compound	symmetry	case	theory	remark	result	experiment
Zr3Si3N8	P-6	-	PET-OMAD-S (machine-learned potential)	-	volume 13 Å³ per atom	-
rhombohedral Ga₃InP₄	R3m	-	SevenNet-0 (machine-learned potential)	-	energy of formation -0.3 eV per atom	-
cubic AlMo₆Pt	Pm3̄	uniaxial [110] strain of +3%	EAM (force field)	-	energy relative to the unstrained cell 11.43 meV/atom; uniaxial stress, positive in tension 7.648 GPa	-
GaS	-	sheet, +1.5% biaxial strain in its plane	rev-vdW-DF2	-	ionization potential 6.1 eV	-
trigonal Al₃NP₂	P3m1	using the Ga₃NP₂ cell parameters	r²SCAN	without LO-TO splitting	top optical phonon 685 cm⁻¹	-
rhombohedral Co₁₃Ta₁₁V₂	R3̄m	-	GGA-PBE	-	volume 14 Å³ per atom	-
CuInO2	P4mm	at 16 GPa	GGA-PBE	-	calculated band gap 0.0 eV	-
tetragonal NiSi₂Zr	P4mm	-	PET-OMat-S (machine-learned potential)	-	volume 15 Å³ per atom	-
tetragonal Hf₂NbS₈Zr	P4̄m2	-	MACE-MPA-0 (machine-learned potential)	without LO-TO splitting	top optical phonon 321 cm⁻¹	-
wurtzite GaN	P63mc	-	GGA-PBE	-	volume 12 Å³ per atom	volume = 11.52 Å³/atom (diffraction)
rhombohedral C₇Nb₆Ta	R3̄m	+3% axial strain along [112̄0] at fixed cross-section	GGA-PBE	-	density of states within about 0.4 eV of the Fermi level 0.383 states/eV per atom; energy relative to the unstrained cell 16.53 meV/atom; uniaxial stress, positive in tension 15.21 GPa	-
rock-salt SeSr	-	uniaxial [001] strain of -1.2%	revPBE	-	hole mass (harmonic mean over directions) 0.429 m_e	-
hexagonal MoS₂Se₂W	P6̄m2	-	GFN1-xTB (tight binding)	-	lowest optical phonon at the zone centre (negative if imaginary) 20.22 cm⁻¹	-
orthorhombic BaHfO₇Ti₂	Imma	-	r²SCAN	-	lattice constant a 6.894 Å; lattice constant b 7.394 Å; lattice constant c 10.63 Å; density 6.416 g/cm³; mean distance to the nearest neighbour 2.017 Å; shortest distance from Ti to its first shell of neighbours 1.812 Å	-
rhombohedral Al₂CeO₆Pb	R32	under biaxial strain of -3.6% in the (0001) plane	SevenNet-l3i5 (machine-learned potential)	-	energy relative to the unstrained cell 37.45 meV/atom; mean in-plane stress, positive in tension -15.65 GPa	-
trigonal Co₇Pd₃	P3m1	+1% axial strain along [11̄00] at fixed cross-section	GGA-PBE	-	net moment 1.3 μB per atom	-